Calculated properties

- trigonal ordered HgSn2Se2.5Te0.5 (#156): PET-OMAD-S (machine-learned potential) (remark: without LO-TO splitting) highest optical phonon frequency at Γ 138 cm⁻¹
- orthorhombic Ti2Fe7 (#69): PET-OMat-S (machine-learned potential) (remark: without LO-TO splitting) highest optical phonon frequency at Γ 408 cm⁻¹
- C14H12N2O4 (P-1), at 1.5 GPa: PET-OMAD-S+D3(BJ) (machine-learned potential) (remark: without LO-TO splitting) highest optical phonon frequency at Γ 3137 cm⁻¹
- tetragonal USbAs (#129): PET-OMat-S (machine-learned potential) (remark: without LO-TO splitting) highest optical phonon frequency at Γ 171 cm⁻¹
- orthorhombic MnCu2B4 (#71): MACE-MPA-0 (machine-learned potential) (remark: doubtful: it relaxed to a cell whose proportions differ from the given one's by over 8%; without LO-TO splitting) highest optical phonon frequency at Γ 677 cm⁻¹
- hexagonal Nb3Pt2 (#194): PBEsol (remark: without LO-TO splitting) highest optical phonon frequency at Γ 219 cm⁻¹
- Cd4ZnS5 (I-4m2): BEEF-vdW (remark: without LO-TO splitting) highest optical phonon frequency at Γ 288 cm⁻¹
- hexagonal LiSr2AgP2 (#187): SevenNet-0 (machine-learned potential) (remark: without LO-TO splitting) highest optical phonon frequency at Γ 391 cm⁻¹
- orthorhombic HfIrAu (#63): PBEsol (remark: without LO-TO splitting) highest optical phonon frequency at Γ 202 cm⁻¹
- W2Mo3Ni (Cm): MACE-MPA-0 (machine-learned potential) (remark: without LO-TO splitting) highest optical phonon frequency at Γ 182 cm⁻¹
- CrSi2 (P4/mmm): r2SCAN (remark: not the ground state; without LO-TO splitting) highest optical phonon frequency at Γ 498 cm⁻¹; vs expt.: CrSi2 (P6222): highest zone-centre phonon = 456 cm⁻¹ (the highest Raman-active mode, at 295 K, by Raman spectroscopy, on a single crystal)
- monoclinic C2H5Cl (#14), pressure: 1 GPa: rVV10 (remark: without LO-TO splitting) highest optical phonon frequency at Γ 3094 cm⁻¹
- hexagonal TiIrGe (#189): HSE06 (remark: without LO-TO splitting) highest optical phonon frequency at Γ 308 cm⁻¹
- tetragonal NiVGe (#139): SevenNet-l3i5 (machine-learned potential) (remark: without LO-TO splitting) highest optical phonon frequency at Γ 271 cm⁻¹
- monoclinic Hf3CoBi (#11): PET-OMat-S (machine-learned potential) (remark: without LO-TO splitting) highest optical phonon frequency at Γ 264 cm⁻¹
- trigonal Mo4Co3Pt3 (#156): EAM (force field) (remark: without LO-TO splitting) highest optical phonon frequency at Γ 260 cm⁻¹
- orthorhombic copper indium ditelluride (#31): PET-MAD-S 1.6 (machine-learned potential) (remark: without LO-TO splitting) highest optical phonon frequency at Γ 186 cm⁻¹
- trigonal ordered PbHgS0.5Te1.5 (#156): MACE-MPA-0+D3(BJ) (machine-learned potential) (remark: without LO-TO splitting) highest optical phonon frequency at Γ 179 cm⁻¹
- monoclinic C6HI2N3O6 (#5): rVV10 (remark: without LO-TO splitting) highest optical phonon frequency at Γ 3123 cm⁻¹
- orthorhombic Ti3MoSi2 (#42): PET-MAD-S 1.6 (machine-learned potential) (remark: without LO-TO splitting) highest optical phonon frequency at Γ 422 cm⁻¹
- tetragonal GdBi2O4Cl (#123), biaxially strained by -3% in the (001) plane, cell otherwise fixed: MACE-MPA-0 (machine-learned potential) (remark: without LO-TO splitting) highest optical phonon frequency at Γ 547 cm⁻¹
- monoclinic V3Hf2Ta3C8 (#10): MACE-MPA-0 (machine-learned potential) (remark: without LO-TO splitting) highest optical phonon frequency at Γ 703 cm⁻¹
- orthorhombic Au2ScInS4 (#17): MACE-MPA-0 (machine-learned potential) (remark: without LO-TO splitting) highest optical phonon frequency at Γ 347 cm⁻¹
- rhombohedral Hg2Cd5S4Se3 (#160): Stillinger-Weber (force field) (remark: without LO-TO splitting) highest optical phonon frequency at Γ 368 cm⁻¹
- Sr4SO3 (P-43m): PBEsol (remark: without LO-TO splitting) highest optical phonon frequency at Γ 370 cm⁻¹
- rhombohedral YAl2CNO (#166): MACE-MPA-0+D3(BJ) (machine-learned potential) (remark: without LO-TO splitting) highest optical phonon frequency at Γ 737 cm⁻¹
- L12 titanium trialuminide, -3% uniaxial deformation along [110]: r2SCAN (remark: without LO-TO splitting) highest optical phonon frequency at Γ 388 cm⁻¹
- orthorhombic CuFe8Pt (#65): PET-OMat-S (machine-learned potential) (remark: without LO-TO splitting) highest optical phonon frequency at Γ 291 cm⁻¹
- orthorhombic CaZn2O3 (#71): rigid-ion Morse (force field) (remark: without LO-TO splitting) highest optical phonon frequency at Γ 698 cm⁻¹
- orthorhombic ordered Sc0.2In0.6Al0.2N (#44): MACE-MPA-0 (machine-learned potential) (remark: without LO-TO splitting) highest optical phonon frequency at Γ 634 cm⁻¹
- tetragonal TiTaO4 (#119): CHGNet 0.3.0 (machine-learned potential) (remark: without LO-TO splitting) highest optical phonon frequency at Γ 434 cm⁻¹
- CsTaSb2O8 (C2/m): SevenNet-l3i5+D3(BJ) (machine-learned potential) (remark: without LO-TO splitting) highest optical phonon frequency at Γ 871 cm⁻¹